ZnAs2O4 [P21/c]; r²SCAN+D4; V/N 14.2 Å^3/atom; vs lab value: volume = 14.33 Å³/atom (diffraction)
PrMgGe [P4/nmm], (001) surface; r2SCAN; vacuum work function 2.75 eV